{"formula": "tetradymite-type Bi₂Te₂Se", "sg": "R3̄m, no. 166", "xc": "HSE06 hybrid DFT", "minimum direct CB1–CB2 splitting near the CBM (HSE06, up to 5 eV) [eV]": 0.73, "in-plane averaged me* (HSE06) [m₀]": 0.159}
{"formula": "MoOs₃(0001)", "sg": "P6₃/mmc, no. 194", "xc": "r2SCAN meta-GGA", "γ_surf [J/m2]": 2.85}
{"formula": "cubic potassium hexachlorotellurate", "sg": "Fm3̄m, no. 225", "xc": "r²SCAN+rVV10", "volume per atom [Å3/atom]": 28.1, "measured": "volume 28.96 Å³/atom (diffraction)"}
{"formula": "Li₄Ni₃Mn₅O₁₆", "sg": "P2/m, no. 10", "xc": "HSE06 hybrid DFT", "calculated minimum direct band gap [eV]": 2.10, "theoretical density [g/cm³]": 4.56, "decomposition energy (negative if stable) [meV/atom]": 26}
{"formula": "Ca₂In₂Se₅", "sg": "P3̄m1, no. 164", "xc": "r²SCAN+rVV10", "theoretical density [g/cm³]": 4.58, "decomposition energy (negative if stable) [meV/atom]": 27, "E_coh [eV/atom]": 3.97}
{"formula": "Mg₂VN₃", "sg": "Cmc2₁, no. 36", "xc": "r2SCAN meta-GGA", "κ_lat along the a axis at 300 K from the phonon Boltzmann equation in r2SCAN [W/(m·K)]": 30.34, "phonon thermal conductivity along b at 300 K from r²SCAN Boltzmann transport calculations [W/(m·K)]": 36.47, "c-axis lattice thermal conductivity at 300 K from the Boltzmann transport equation with r2SCAN [W/(m·K)]": 37.64, "Λ50 at 300 K (phonon BTE, r2SCAN) [nm]": 88.3, "directionally averaged lattice thermal conductivity κl at 300 K for a monoisotopic composition (Peierls–Boltzmann equation, r2SCAN) [W/(m·K)]": 35.84, "τ_4ph⁻¹/τ_tot⁻¹ for heat-carrying modes (r2SCAN-BTE, T = 300 K) [%]": 2.9}
{"formula": "Ti₂Sn(112̄0)", "sg": "P6₃/mmc, no. 194", "xc": "r²SCAN+rVV10", "γ_surf [J/m2]": 1.67}
{"formula": "BaCaZnP₂", "sg": "Cmc2₁, no. 36", "xc": "r²SCAN+rVV10", "total magnetic moment per atom [μ_B/atom]": 0.00}
{"formula": "Zr₃GaN", "sg": "Cmcm, no. 63", "xc": "r2SCAN meta-GGA", "E_form [eV/atom]": -1.19}
{"formula": "Ca₃(BO₃)As", "sg": "P6₃/mmc, no. 194", "xc": "r2SCAN meta-GGA", "theoretical density [g/cm³]": 3.12, "decomposition energy (negative if stable) [meV/atom]": -28, "E_coh [eV/atom]": 5.61}
{"formula": "Mn₃Co₄Si", "sg": "I4/mmm, no. 139", "xc": "r2SCAN meta-GGA", "theoretical density [g/cm³]": 7.96, "decomposition energy (negative if stable) [meV/atom]": 40, "E_coh [eV/atom]": 4.46, "DOS at the Fermi level [per eV per atom]": 0.54}
{"formula": "ZnSiSb2", "sg": "I-42d", "xc": "Boltzmann equation in r²SCAN+rVV10", "off-diagonal fraction κOD/κL at 300 K (BTE, r2SCAN) [%]": 0.62, "κph anisotropy ratio (max/min, 300 K, r2SCAN-BTE)": 1.06, "lowest principal lattice thermal conductivity at 300 K from the phonon Boltzmann equation with r2SCAN force constants [W/(m·K)]": 20.55, "mean relative phonon linewidth at 300 K (BTE, r2SCAN) [%]": 0.56, "BTE-calculated mean phonon thermal conductivity κph at 300 K using the r²SCAN functional [W/(m·K)]": 21.33}
{"formula": "Ta₂W₃Re₂", "sg": "I4/mmm, no. 139", "xc": "r2SCAN meta-GGA", "total magnetic moment per atom [μ_B/atom]": 0.00}
{"formula": "cubic rubidium sulphide(331)", "xc": "r2SCAN meta-GGA", "γ_surf [J/m2]": 0.24}
{"formula": "LiNb₃O₈ (lithium triniobate)", "sg": "P2₁/c, no. 14", "xc": "HSE06, of the electrons alone, at long wavelengths", "birefringence δ": 0.096, "refractive index": 2.175}
{"formula": "chalcopyrite BeSnAs₂", "sg": "I4̄2d, no. 122", "xc": "r²SCAN's bands fitted to HSE06's (with spin-orbit coupling)", "band-gap energy of the bands employed, from HSE06 with spin-orbit coupling (SOC) [eV]": 1.22}